First-principles data

Crystal  Symmetry  System  measured  Method  Calculated smallest direct gap [eV]
CdTe  -  (001)-plane biaxial strain: +1.2%  unstrained CdTe (F-43m): band gap = 1.45 eV (bulk)  PBE0  2.040
CaO  -  under uniaxial strain of +1.6% in the [111] direction  unstrained CaO (Fm-3m): smallest direct gap = 7.08 eV (assigned to Γ though others put the least direct gap at X, at an unstated temperature)  rev-vdW-DF2  4.041
ordered Si$_{0.5}$Ge$_{0.5}$  Pmma  -  -  DFT-PBEsol  0.483
calcite CaCO$_3$  -  (0001)-plane biaxial strain: +1.6%  -  DFT-r2SCAN  5.831
2H-SiC  P63mc  +1% biaxial strain in the (10-10) plane, other dimensions held  unstrained SiC (cubic, F-43m): smallest direct gap = 6.0 eV (300 K)  DFT-PBE  3.884
cubic BaF$_2$  -  -  smallest direct gap = 11.0 eV (far-UV reflectance)  DFT-PBE  6.738
NaCl-type KH  -  with the lattice vectors of RbH  -  DFT-HSE06  4.159
CaCP2  R-3m  -  -  HSE06@PBE  1.565
Ca2ZnN2  I4/mmm  at 16 GPa  Ca2ZnN2 (crystalline Ca2ZnN2, I4/mmm) at ambient pressure: smallest direct gap = 1.9 eV (powder)  DFT-PBEsol  1.102
BN  P6$_3$/mmc  -  BN (hexagonal (layered), P63/mmc): smallest direct gap = 6.42 eV (film, 300 K, photocurrent excitation spectroscopy)  r2SCAN+rVV10  5.671
ordered ZnSe$_{0.5}$Te$_{0.5}$  P-4m2  external pressure of 6 GPa  ZnSe0.5Te0.5 (alloy, F-43m) at ambient pressure: band gap = 2.12 eV  PBE0@PBE  2.829
AuI  F-43m  -  -  HSE03  0.477
β-CuI  P6$_3$mc  -  CuI (F-43m): band gap = 2.95 eV (298 K)  TPSS  1.534
CuScO$_2$  P6$_3$/mmc  with the lattice vectors of CuInO$_2$  unstrained CuScO2 (3-layer polytype, R-3m): optical gap = 3.88 eV (powder, UV-vis absorption spectra)  DFT-PBE  2.387
InGaB2N4  I-4  -  -  DFT-PBEsol  2.856
AlSb  -  ε = +3% along [110], all other strain components zero  unstrained AlSb (zincblende, F-43m): smallest direct gap = 2.22 eV (298 K, electroreflectance)  GW (G0W0@PBE)  1.955